Calculated properties

Ru₃Ta₂La in P4/mmm / DFT-PBEsol / calculated band gap: 0.0 eV
Sn₆InBiTe₈ in P4₂/mmc / DFT-r2SCAN / shear modulus: 27 GPa / Young's modulus: 67 GPa
TeSeO₄ in Pca2₁ / DFT-HSE06 / calculated band gap: 3.6 eV
ordered Ba₀.₂₅Sr₂.₇₅Fe₂O₆ in Cm / r2SCAN+U / energy above competing phases: 2 meV/atom
Pt₄Ni₂Co₃ in C2/m / DFT-r2SCAN / bulk modulus: 224 GPa
KY2InSe4 in P2/m / DFT-r2SCAN / electronic permittivity by r2SCAN: 6.75
Bi₂PbTe₇ in P3̄m1, neutral Bi monovacancy (V(Bi)) / r2SCAN+rVV10 / change of the net moment by a vacancy: 0.00 μB
Ga₁₀Zn₂Ti₃Mg in P4/mmm / DFT-r2SCAN / density: 6.67 g/cm³ / energy above competing phases: 65 meV/atom / cohesive energy: 3.21 eV/atom / states at Fermi level: 0.33 per eV per atom
HfSi₅N₈ in Cmc2₁ / DFT-HSE06 / volume: 11 Å³ per atom
WTi₂O in P4/nmm / DFT-r2SCAN / formation energy: -1.4 eV per atom
ZrInCuSe₂S in Cmcm / r2SCAN+rVV10 / bulk modulus: 45 GPa
antifluorite lithium oxide / DFT-HSE06 / calculated band gap: 6.7 eV [expt.: band gap 8.0 eV]